At the r2SCAN level, rhombohedral Y2Co17 (remark: In frozen waves, with the same functional and other k-points, the mode nearest to the one at 24 cm⁻¹ lies at 50, so that frequency is doubtful) shows a bulk modulus of 157 GPa. At the r2SCAN level, hcp cobalt metal shows a bulk modulus of 231 GPa. In experiments on Co (P63/mmc), the bulk modulus is 191.4 GPa (hcp). According to r2SCAN, CaTiO3 (calcium titanium oxide) (space group Cmcm, No. 63) has a bulk modulus of 191 GPa. As measured, CaTiO3 (Pnma) has a bulk modulus of 176 GPa. According to r2SCAN, Sr2PO3N (space group Pnma) has a bulk modulus of 88 GPa. According to r2SCAN+U, BiNiTeO6 (space group P-31c) (remark: In frozen waves, with the same functional and other k-points, the mode nearest to the one at 249i cm⁻¹ lies at 207i, so that frequency is doubtful; In frozen waves, with the same functional and other k-points, the mode nearest to the one at 53 cm⁻¹ lies at 64, so that frequency is doubtful) has a bulk modulus of 132 GPa. According to r2SCAN, BaCu2As2 (space group I4/mmm, No. 139) (remark: In frozen waves, with the same functional and other k-points, the mode nearest to the one at 37i cm⁻¹ lies at 26, so that frequency is doubtful) has a bulk modulus of 60 GPa. At the r2SCAN+U level, NbMoO4 (space group Cmmm, No. 65) shows a bulk modulus of 218 GPa. At the r2SCAN level, tetragonal tungstic oxide (space group P4/ncc, No. 130) shows a bulk modulus of 76 GPa. Experiment gives WO3 (P21/c) a bulk modulus of 27 GPa. According to r2SCAN+rVV10, Sr2GeS4 (space group P21/m, No. 11) has a bulk modulus of 40 GPa. According to r2SCAN, Bi3NbO7 (space group C2221, No. 20) has a bulk modulus of 118 GPa. According to r2SCAN, ZrCuGa (space group P63/mmc) has a bulk modulus of 129 GPa. According to r2SCAN, cubic germanium monoselenide has a bulk modulus of 61 GPa. Measurements on GeSe (Pnma) find a bulk modulus of 37.9 GPa. According to r2SCAN, NiV4S8 (space group C2/m, No. 12) (remark: In frozen waves, with the same functional and other k-points, the mode nearest to the one at 245i cm⁻¹ lies at 286i, so that frequency is doubtful) has a bulk modulus of 65 GPa. According to r2SCAN, AgTaF6 (space group P42/mcm) has a bulk modulus of 41 GPa. At the r2SCAN level, La3CrN5 (space group I4/mcm, No. 140) shows a bulk modulus of 140 GPa. At the r2SCAN+rVV10 level, SnGeTe2 (space group R-3m, No. 166) shows a bulk modulus of 50 GPa.